DFT results

Crystal; Symmetry; Case; Theory; Remark; Result; measured
Mg2Cd3Se2Te3; Imm2; neutral Te vacancy (next to 2 Cd and 2 Mg), 30-atom cell; HSEsol; -; "calculated widest band gap in the vicinity of the Fermi level 1.830 eV; calculated HOMO-LUMO gap 1.830 eV"; -
cotunnite-type CaF2; -; Ga_Ca center, 1-in-8 replacement; hybrid DFT (HSE06); -; "calculated widest band gap in the vicinity of the Fermi level 3.872 eV; calculated HOMO-LUMO gap 2.191 eV; net spin magnetic moment per cell 1 μB; largest local magnetic moment (spin contribution) 0.277 μB"; undoped CaF2 (Fm-3m): band gap 12.2 eV
Cd3Zn3S2Se4; P3m1; -; DFT-PBEsol; -; "calculated widest band gap in the vicinity of the Fermi level 0.716 eV; calculated HOMO-LUMO gap 0.716 eV"; -
2H-CuAlO2; P63/mmc; Co substituting for Cu, 1 in 8; DFT (r2SCAN); doubtful: the run may have ended in a false, metastable or unconverged electronic or spin state; "calculated widest band gap in the vicinity of the Fermi level 0.997 eV; calculated HOMO-LUMO gap 0.997 eV"; -
Ga3AlP2Sb2; Amm2, orthorhombic; -; hybrid DFT (HSE06); -; "calculated widest band gap in the vicinity of the Fermi level 0.916 eV; calculated HOMO-LUMO gap 0.916 eV"; -
In3AlAs2Sb2; P1, triclinic; -; hybrid DFT (HSE06); -; "calculated widest band gap in the vicinity of the Fermi level 0.522 eV; calculated HOMO-LUMO gap 0.522 eV"; -
Bi2OS2; Cmme, orthorhombic; I_S center (4-fold site), 1-in-12 replacement; rVV10; -; "calculated widest band gap in the vicinity of the Fermi level 0.839 eV; calculated HOMO-LUMO gap 0.000 eV"; Bi2OS2 (P4/nmm): optical gap 0.99 eV (from a Tauc plot that assumes a direct transition, at an unstated temperature, by diffuse reflectance, on a powder)
ZnTe; F-43m, cubic; Ti_Zn center, 1-in-16 replacement; DFT-PBEsol; doubtful; calculated widest band gap in the vicinity of the Fermi level 1.062 eV; undoped ZnTe (zinc blende, F-43m): band gap 2.25 eV
Al3B5N5P3; P1, triclinic; neutral P_Al center (site 3 of 3), simulation box of 32 atoms; HSE06+D3; -; "calculated widest band gap in the vicinity of the Fermi level 1.756 eV; calculated HOMO-LUMO gap 1.756 eV"; -
CdHg3Se3Te; R3m, rhombohedral; neutral v_Cd center, simulation box of 32 atoms; hybrid DFT (HSE06); -; "calculated widest band gap in the vicinity of the Fermi level 0.380 eV; calculated HOMO-LUMO gap 0.000 eV"; -
WSi2O6; C2/c, monoclinic; -; hybrid DFT (HSE06); -; "calculated widest band gap in the vicinity of the Fermi level 2.082 eV; calculated HOMO-LUMO gap 1.233 eV"; -
K3SeO4F; I4/mcm; H substituting for F, 1 in 4; hybrid DFT (HSE06); -; "calculated widest band gap in the vicinity of the Fermi level 4.111 eV; calculated HOMO-LUMO gap 4.111 eV"; -